SCAN+rVV10 gives Cs5AuO2Te (space group P4/mmm, no. 123) an onset of strong absorption (10 per μm) of 2.627 eV, a reflectance at 589 nm of 13.41 %, a refractive index at 589 nm of 2.155, an extinction coefficient at 589 nm of 0.014, a refractive index at 193 nm of 1.439 and an extinction coefficient at 193 nm of 0.990.

r2SCAN predicts that Mg2ZnAl (space group P21/m, no. 11) (P21/m ordering, 0% unlike pairs) has a volume of 18.6 Å³/atom.

AM05 gives ZnGa2S4 (space group Fd-3m) a hole mass (harmonic mean over directions) of 0.679 m_e.

r²SCAN+D3(BJ) gives Ti2V2SSe7 (space group P3m1, no. 156) (lattice parameters set to Ti2Mo2SSe7 values) a mean distance to the nearest neighbour of 2.502 Å and a mean distance from the V site to its 6 nearest neighbours of 2.479 Å.

HSE06 gives Mg8S5Se2Te (space group P3m1) a volume of 24.7 Å³/atom.

r²SCAN+D3(BJ) predicts that Ag15P4S16Cl3 (space group I-43d, no. 220) ((110)-plane biaxial strain: -1.5%) (remark: doubtful: the cells may differ in a second way, such as a distortion that only some of them made, so their differences needn't come from the stated change) has an energy relative to the unstrained cell of -2.007 meV/atom and a mean in-plane stress, positive in tension of 0.004 GPa.

r²SCAN+rVV10 predicts that Ag4Co3IrTe8 (space group R-3m, no. 166) has a formation energy of -0.03 eV/atom.

MACE-MPA-0 (machine-learned potential) predicts that Ti2AuAl (space group I4/mmm, no. 139) has a volume of 16.3 Å³/atom.

r2SCAN predicts that Au2CuTiTe4 (space group I-42m) has a formation energy of -0.21 eV/atom.

PBEsol predicts that Cu4MnNiGe2S8 (space group Amm2, no. 38) has a volume of 17.8 Å³/atom.

r2SCAN gives W2Mo2CrC5 (space group Pm, no. 6) (Amm2 ordering, 25% unlike pairs) a volume of 10.0 Å³/atom.

LDA (VWN) gives MnCoS2 (space group P-4m2, no. 115) a density of states within about 0.2 eV of the Fermi level of 0.678 states/eV per atom and a mean Fermi velocity of 2.220 10⁵ m/s.

PET-MAD-S 1.6+D3(BJ) (machine-learned potential) predicts that Se (space group R-3m, no. 166) has a volume of 26.3 Å³/atom. Measurements on Se (P21/c) find a volume of 28.47 Å³/atom (173 K, diffraction).

r2SCAN predicts that GaAlPSb (space group P3m1, no. 156) (remark: without LO-TO splitting) has a highest zone-center phonon of 423 cm-1.

PBEsol gives alpha-Zn3P2 (remark: doubtful: the gap is so narrow that the bands may be inverted) an electron effective mass of 0.15 m_e.

PBEsol predicts that Ga4N2AsSb (space group P3m1, no. 156) has a density of states within about 0.2 eV of the Fermi level of 0.219 states/eV per atom.

optPBE-vdW gives Ag9Cu (space group C2/m, no. 12) (at 8 GPa) a density of states within about 0.2 eV of the Fermi level of 0.241 states/eV per atom.

LDA gives SrCaPb (space group Pnma, no. 62) a volume of 33.2 Å³/atom. When it is measured, the volume is 35.84 Å³/atom (diffraction).

PBEsol gives AlCoF6 (space group R-3) a volume of 11.4 Å³/atom.

PBEsol predicts that Ti3TaAl2N2 (space group P-3m1, no. 164) (-1% [11-20] uniaxial strain) has a density of states within about 0.4 eV of the Fermi level of 0.386 states/eV per atom, an energy relative to the unstrained cell of 1.193 meV/atom and a uniaxial stress, positive in tension of -3.015 GPa.

PET-OMat-S (machine-learned potential) predicts that Ba2Mg4Ni2ZnCd (space group P4mm, no. 99) has a bulk modulus of 37 GPa.

LDA gives Pb2ZnSeTe2 (space group I4/mmm, no. 139) a formation energy of -0.25 eV/atom.

PBEsol predicts that CaRuPb2O6 (space group R-3, no. 148) (R-3 ordering, 50% unlike pairs) has a density of states within about 0.4 eV of the Fermi level of 0.384 states/eV per atom, a spin polarisation near the Fermi level of 21.17 %, a largest spin moment on one atom of 1.108 μB and an energy relative to the R-3 order with 57% unlike pairs of 64.93 meV/atom.

r2SCAN gives IrGe (space group Pnma) (+1.8% shear strain between [100] and [001]) a density of states within about 0.2 eV of the Fermi level of 0.509 states/eV per atom, an energy relative to the unstrained cell of 1.448 meV/atom and a shear stress of 1.542 GPa.

LDA predicts that InB6N4P3 (space group Imm2, no. 44) (remark: doubtful: it includes the strain energy of another functional's geometry) has a formation energy of -0.54 eV/atom.

r2SCAN predicts that ordered IrGa0.2Al0.8 (space group P4/mmm, no. 123) has a density of states within about 0.2 eV of the Fermi level of 0.272 states/eV per atom.

PET-OMAD-S (machine-learned potential) predicts that Y6AsBi3Sb2 (space group C2) (+3% uniaxial strain along [100]) has a volume of 28.9 Å³/atom.

optB88-vdW predicts that COTe (space group R3m, no. 160) (uniaxial ε_[11-20] = +2%, ε⊥ = 0) has a theoretical smallest direct gap of 2.819 eV.

r2SCAN gives MnRePt6Ni (space group Fmm2) (remark: doubtful) a theoretical band gap of 0.00 eV.

PBEsol predicts that α-Pt2Si has a formation energy of -0.75 eV/atom. In the lab, it shows a formation enthalpy of -213.4 kJ/mol.

HSE06 predicts that PuS (space group Pm-3m, no. 221) (remark: doubtful; without LO-TO splitting) has a highest zone-center phonon of 157 cm-1.

LDA predicts that ordered Zr0.25Ti0.75N (space group Cmmm, no. 65) (remark: doubtful: it includes the strain energy of another functional's geometry) has a formation energy of -2.11 eV/atom.